According to SevenNet-l3i5 (machine-learned potential), orthorhombic CoPd in Pmma has a volume of 13 Å³ per atom. According to DFT (PBEsol), Cs2RbScF6 in Fm-3m has a Poisson's ratio (Hill average) of 0.334, a longitudinal speed of sound in a polycrystal of 3.498 km/s, a transverse speed of sound in a polycrystal of 1.745 km/s and an elastic Debye temperature of 213.7 K. According to DFT (PBEsol), Al5GaP5As in Pmm2 has an electron effective mass of 0.32 electron masses. At the OFR2 level, trigonal Ba<sub>3</sub>NbFe<sub>2</sub>S<sub>9</sub> in P-3m1 (at 1 GPa) shows a density of states within about 0.4 eV of the Fermi level of 0.550 states/eV per atom, a spin polarisation near the Fermi level of -33.93 % and a largest spin moment on one atom of 3.064 μB. At the DFT (PBEsol) level, ZrNi3Ge2Si2 in Pm shows a density of states within about 0.2 eV of the Fermi level of 0.424 states/eV per atom. At the hybrid DFT (HSE06) level, tetragonal Rb<sub>2</sub>TiWN<sub>4</sub> in I-4 (+2% biaxial strain in the (001) plane) shows a lattice constant a of 6.042 Å, a lattice constant c of 8.358 Å, a density of 4.993 g/cm³, a mean distance to the nearest neighbour of 2.199 Å, a shortest distance from W to its first shell of neighbours of 1.854 Å and a longest distance from W to its first shell of neighbours of 1.854 Å. According to PET-OMat-S (machine-learned potential), rhombohedral HfNb<sub>3</sub>O<sub>6</sub> in R-3 has a volume of 14 Å³ per atom. At the DFT (PBEsol) level, K3Rb3H4Cl2 in C2 shows an electron effective mass of 0.62 electron masses. According to HSE06+D3, triclinic C<sub>9</sub>H<sub>7</sub>N<sub>5</sub> in P-1 has a calculated smallest direct gap of 4.804 eV. In experiments on unstrained Fe3Pt (Cu3Au type, Pm-3m), the ordered moment is 2.7 μB (for Fe, 4.2 K, atomically ordered). At the DFT (r2SCAN) level, L12 Fe<sub>3</sub>Pt in Pm-3m (+0.5% biaxial strain in the (111) plane) shows a density of states within about 0.2 eV of the Fermi level of 0.799 states/eV per atom, a mean Fermi velocity of 3.355 10⁵ m/s, a spin polarisation near the Fermi level of -72.46 %, a largest spin moment on one atom of 3.035 μB and a mean in-plane stress, positive in tension of -3.347 GPa. According to DFT (r2SCAN), CuGe4Se3Te2 in I4mm has a volume of 23 Å³ per atom. According to r2SCANh, CF2OS in P21/c (-0.75% biaxial strain in the (010) plane) has a calculated band gap of 4.7 eV. According to r2SCAN+rVV10, hexagonal Ta<sub>6</sub>FeBi<sub>2</sub> in P-62m has a density of states within about 0.2 eV of the Fermi level of 0.601 states/eV per atom. At the hybrid DFT (HSE06) level, tetragonal Cd<sub>2</sub>HgZn<sub>2</sub>Te<sub>5</sub> in I-4m2 (on the lattice of Mg2HgZn2Te5) shows a calculated smallest direct gap of 1.483 eV. According to DFT (r2SCAN), orthorhombic Ti<sub>5</sub>NbCo<sub>6</sub> in Immm has a formation energy of -0.2 eV per atom. When HfO2 (P21/c) is measured, the volume is 11.53 Å³/atom (diffraction). According to MACE-MPA-0 (machine-learned potential), monoclinic HfO2 in P21/c has a volume of 12 Å³ per atom. Measurements on unstrained MnAl (τ, P4/mmm) find an ordered moment of 1.94 μB (for Mn). According to LDA (VWN), MnAl in Pm-3m (+0.8% biaxial strain in the (001) plane) has a density of states within about 0.2 eV of the Fermi level of 1.065 states/eV per atom, a mean Fermi velocity of 2.678 10⁵ m/s, a spin polarisation near the Fermi level of -82.17 % and a largest spin moment on one atom of 1.780 μB. According to DFT (r2SCAN), filled skutterudite LaRu<sub>4</sub>Sb<sub>12</sub> (-0.75% uniaxial strain along [001]) has a density of states within about 0.4 eV of the Fermi level of 0.495 states/eV per atom, an energy relative to the unstrained cell of 0.810 meV/atom and a uniaxial stress, positive in tension of -1.430 GPa. According to DFT (PBEsol), orthorhombic CoCrSb in Pnma has a formation energy of 0.2 eV per atom. According to hybrid DFT (HSE06), HfSeI2 in R3m has a volume of 38 Å³ per atom. According to DFT (r2SCAN), TaRu2Al6 in Fmmm has a calculated band gap of 0.0 eV. At the DFT-LDA level, monoclinic CoAsS<sub>3</sub> in C2/m shows a lowest optical phonon at the zone centre (negative if imaginary) of 74.49 cm⁻¹. According to r2SCAN+D3(BJ), monoclinic ferrocene (C<sub>10</sub>H<sub>10</sub>Fe) (at 3 GPa) has a longest distance from Fe to its first shell of neighbours of 2.030 Å and a change in volume of -13.99 %. At the DFT (PBEsol) level, tetragonal GdHgAsO in P4/nmm (remark: doubtful: the gap is so narrow that the bands may be inverted) shows a hole mass (harmonic mean over directions) of 0.148 m_e. At the r2SCAN+D3(BJ) level, C7H3ClN2O2 in P-1 (+2.25% biaxial strain in the (001) plane) shows a hole mass (harmonic mean over directions) of 3.722 m_e, an energy relative to the unstrained cell of 0.594 meV/atom and a mean in-plane stress, positive in tension of 0.317 GPa. According to GW (G0W0 from PBEsol), monoclinic SbGa<sub>3</sub>Se<sub>4</sub>Te<sub>2</sub> in Cm has a calculated band gap of 1.3 eV. At the BEEF-vdW level, MoCrPt6 in P4/mmm (+3% biaxial strain in the (100) plane, other dimensions held) shows a density of states within about 0.2 eV of the Fermi level of 0.909 states/eV per atom, a spin polarisation near the Fermi level of 46.83 % and a largest spin moment on one atom of 3.361 μB. At the hybrid DFT (HSE06) level, Sr2CaRuO6 in I4/m shows a lowest optical phonon at the zone centre (negative if imaginary) of -48.01 cm⁻¹. According to PET-OMat-S (machine-learned potential), Nb5AlC2 in P-6m2 has a formation energy of -0.4 eV per atom. According to rVV10, monoclinic HfZr<sub>3</sub>Se<sub>12</sub> in Cm (-3% uniaxial strain along [010]) has a volume of 24 Å³ per atom. At the DFT (PBEsol) level, monoclinic RhAgP<sub>2</sub>O<sub>8</sub> in C2/m (+2% biaxial strain in the (001) plane) (remark: doubtful) shows a volume of 12 Å³ per atom. According to DFT (PBEsol), InBi in P21/m (remark: doubtful) has an energy relative to the P2/m order with 50% unlike pairs of 10.81 meV/atom.